Computed values

modified-fluorite ruthenium oxide; SCAN; isotropic shear modulus 158 GPa; isotropic Young's modulus 398 GPa; isotropic Poisson's ratio 0.259; elastic constant C11 452 GPa; elastic constant C12 186 GPa; elastic constant C13 186 GPa
nickel(II) orthosilicate spinel; DFT-r2SCAN; isotropic shear modulus 108 GPa; isotropic Young's modulus 279 GPa; isotropic Poisson's ratio 0.297; elastic constant C11 380 GPa; elastic constant C12 155 GPa; elastic constant C13 155 GPa [experimental value: shear modulus = 106 GPa (spinel, single crystal, 298 K), C11 = 366 GPa (spinel, single crystal, 298 K), C12 = 155 GPa (single crystal, 293 K, Brillouin spectroscopy); Ni2SiO4 (olivine, Pnma): Poisson's ratio = 0.29 (single crystal, 298 K, Hill average of single-crystal constants, Brillouin scattering)]
Bi12TiO20 in I23; optB88-vdW; isotropic shear modulus 32.1 GPa; isotropic Young's modulus 81.6 GPa; isotropic Poisson's ratio 0.271; elastic constant C11 122 GPa; elastic constant C12 28.0 GPa; elastic constant C13 28.0 GPa [experimental value: C11 = 125 GPa (295 K), C12 = 26 GPa (295 K, piezoelectric resonance)]
triclinic copper(II) tungstate; r2SCAN+U; isotropic shear modulus 58.3 GPa; isotropic Young's modulus 151 GPa; isotropic Poisson's ratio 0.298; elastic constant C11 199 GPa; elastic constant C12 112 GPa; elastic constant C13 110 GPa
rock-salt europium(II) telluride; DFT-PBEsol; isotropic shear modulus 26.4 GPa; isotropic Young's modulus 64.6 GPa; isotropic Poisson's ratio 0.224; elastic constant C11 109 GPa; elastic constant C12 3.8 GPa; elastic constant C13 3.8 GPa [experimental value: C11 = 93.6 GPa (single crystal, 77.6 K, ultrasonic velocities), C12 = 6.7 GPa (single crystal, 77.6 K, ultrasonic velocities)]
strontium in Fm-3m; revTPSS; isotropic shear modulus 6.34 GPa; isotropic Young's modulus 16.0 GPa; isotropic Poisson's ratio 0.263; elastic constant C11 14.4 GPa; elastic constant C12 9.7 GPa; elastic constant C13 9.7 GPa [experimental value: shear modulus = 6.03 GPa, Young's modulus = 15.7 GPa (fcc, 300 K, annealed), Poisson's ratio = 0.284, C11 = 14.7 GPa (single crystal, 298 K), C12 = 12.04 GPa (from measured phonon spectra)]
C11b molybdenum disilicide; r2SCAN0; isotropic shear modulus 218 GPa; isotropic Young's modulus 503 GPa; isotropic Poisson's ratio 0.152; elastic constant C11 471 GPa; elastic constant C12 122 GPa; elastic constant C13 99.6 GPa [experimental value: shear modulus = 162.9 GPa (tetragonal, 298 K, sample density 5.966 g/cm3, about 95% dense), Young's modulus = 407 GPa, Poisson's ratio = 0.15 (single crystal, ultrasonic pulse echo at room temperature), C11 = 417 GPa, C12 = 104.2 GPa, C13 = 87.5 GPa (C11b, single crystal, 0 K values)]
blue gold (In2Au); r2SCAN+D3; isotropic shear modulus 23.4 GPa; isotropic Young's modulus 63.6 GPa; isotropic Poisson's ratio 0.359; elastic constant C11 101 GPa; elastic constant C12 62.2 GPa; elastic constant C13 62.2 GPa
alpha-Fe2O3 in R-3c; r2SCAN+rVV10; isotropic shear modulus 88.8 GPa; isotropic Young's modulus 234 GPa; isotropic Poisson's ratio 0.319; elastic constant C11 356 GPa; elastic constant C12 171 GPa; elastic constant C13 144 GPa [experimental value: shear modulus = 91 GPa, Young's modulus = 275 GPa (hematite), Poisson's ratio = 0.308 (hematite, polycrystal, 298 K, ultrasonic interferometry), C11 = 355.9 GPa (single crystal, 298 K, ultrasonic)]
chalcopyrite zinc germanium arsenide in I-42d; MS2; isotropic shear modulus 44.2 GPa; isotropic Young's modulus 110 GPa; isotropic Poisson's ratio 0.242; elastic constant C11 112 GPa; elastic constant C12 50.2 GPa; elastic constant C13 51.5 GPa
Mg2Si in Fm-3m; DFT-r2SCAN; isotropic shear modulus 51.8 GPa; isotropic Young's modulus 120 GPa; isotropic Poisson's ratio 0.161; elastic constant C11 130 GPa; elastic constant C12 23.9 GPa; elastic constant C13 23.9 GPa [experimental value: shear modulus = 47.6 GPa (Voigt average from measured stiffnesses), Young's modulus = 120 GPa (antifluorite), Poisson's ratio = 0.18, C11 = 121 GPa (300 K), C12 = 22 GPa]
diaspore (AlO(OH)) in Pnma; revPBE+D3; isotropic shear modulus 119 GPa; isotropic Young's modulus 283 GPa; isotropic Poisson's ratio 0.192; elastic constant C11 333 GPa; elastic constant C12 86.2 GPa; elastic constant C13 76.6 GPa [experimental value: shear modulus = 117.2 GPa (by Brillouin spectroscopy, on a single crystal)]
α-bismuth(III) telluride; optB88-vdW; isotropic shear modulus 16.8 GPa; isotropic Young's modulus 41.8 GPa; isotropic Poisson's ratio 0.244; elastic constant C11 63.1 GPa; elastic constant C12 16.6 GPa; elastic constant C13 17.8 GPa [experimental value: shear modulus = 18 GPa (polycrystal, 300 K, resonant ultrasound), Young's modulus = 32.4 GPa (single crystal, bulk, nanoindentation), C11 = 68.5 GPa (280 K, ultrasound), C12 = 21.77 GPa (single crystal, 300 K), C13 = 27 GPa (280 K, ultrasound)]
zirconium silicon sulfide in P4/nmm; DFT (LDA); isotropic shear modulus 102 GPa; isotropic Young's modulus 248 GPa; isotropic Poisson's ratio 0.222; elastic constant C11 284 GPa; elastic constant C12 87.8 GPa; elastic constant C13 86.2 GPa
cubic strontium germanate; MS2; isotropic shear modulus 130 GPa; isotropic Young's modulus 315 GPa; isotropic Poisson's ratio 0.210; elastic constant C11 311 GPa; elastic constant C12 117 GPa; elastic constant C13 117 GPa
YbTe in Fm-3m; PBE0; isotropic shear modulus 26.7 GPa; isotropic Young's modulus 65.0 GPa; isotropic Poisson's ratio 0.219; elastic constant C11 93.1 GPa; elastic constant C12 11.2 GPa; elastic constant C13 11.2 GPa
Mn4Be3Si3O12S in P-43n; r2SCAN0; isotropic shear modulus 49.8 GPa; isotropic Young's modulus 132 GPa; isotropic Poisson's ratio 0.328; elastic constant C11 182 GPa; elastic constant C12 102 GPa; elastic constant C13 102 GPa
tephroite (manganese(II) orthosilicate); optB86b-vdW; isotropic shear modulus 44.0 GPa; isotropic Young's modulus 118 GPa; isotropic Poisson's ratio 0.340; elastic constant C11 150 GPa; elastic constant C12 89.5 GPa; elastic constant C13 83.3 GPa [experimental value: shear modulus = 53.1 GPa (single crystal, 295 K, Brillouin spectroscopy), Poisson's ratio = 0.314 (olivine, single crystal, 298 K, Hill average of single-crystal constants, resonance)]
SrIn2As2 (strontium indium arsenide) in P6_3/mmc; revPBE+D3; isotropic shear modulus 29.3 GPa; isotropic Young's modulus 73.3 GPa; isotropic Poisson's ratio 0.248; elastic constant C11 90.2 GPa; elastic constant C12 26.9 GPa; elastic constant C13 28.5 GPa
buetschliite (K2CaC2O6); vdW-DF-cx; isotropic shear modulus 22.4 GPa; isotropic Young's modulus 58.1 GPa; isotropic Poisson's ratio 0.298; elastic constant C11 121 GPa; elastic constant C12 37.3 GPa; elastic constant C13 27.8 GPa
CsCl-type CdTm; HSEsol; isotropic shear modulus 35.7 GPa; isotropic Young's modulus 91.3 GPa; isotropic Poisson's ratio 0.279; elastic constant C11 92.3 GPa; elastic constant C12 57.1 GPa; elastic constant C13 57.1 GPa
lanthanum hexaboride in Pm-3m; revTPSS; isotropic shear modulus 136 GPa; isotropic Young's modulus 326 GPa; isotropic Poisson's ratio 0.198; elastic constant C11 489 GPa; elastic constant C12 25.8 GPa; elastic constant C13 25.8 GPa [experimental value: Young's modulus = 479 GPa (CaB6 type), Poisson's ratio = 0.2, C11 = 474 GPa (single crystal, 200 K, ultrasonic), C12 = 18 GPa (single crystal, 200 K, ultrasonic)]
antifluorite magnesium stannide in Fm-3m; optB88-vdW; isotropic shear modulus 29.6 GPa; isotropic Young's modulus 71.9 GPa; isotropic Poisson's ratio 0.212; elastic constant C11 75.0 GPa; elastic constant C12 25.0 GPa; elastic constant C13 25.0 GPa [experimental value: shear modulus = 34.2 GPa (single crystal, isotropic average of measured single-crystal elastic constants), C11 = 82 GPa, C12 = 20.8 GPa (300 K)]
naquite (iron monosilicide); vdW-DF2; isotropic shear modulus 113 GPa; isotropic Young's modulus 278 GPa; isotropic Poisson's ratio 0.225; elastic constant C11 290 GPa; elastic constant C12 108 GPa; elastic constant C13 108 GPa [experimental value: shear modulus = 116.5 GPa (ultrasonic interferometry with synchrotron X-rays), Young's modulus = 310 GPa, C11 = 316.7 GPa (single crystal, 300 K), C12 = 112.9 GPa (single crystal, 292.8 K, ultrasonic pulse-echo)]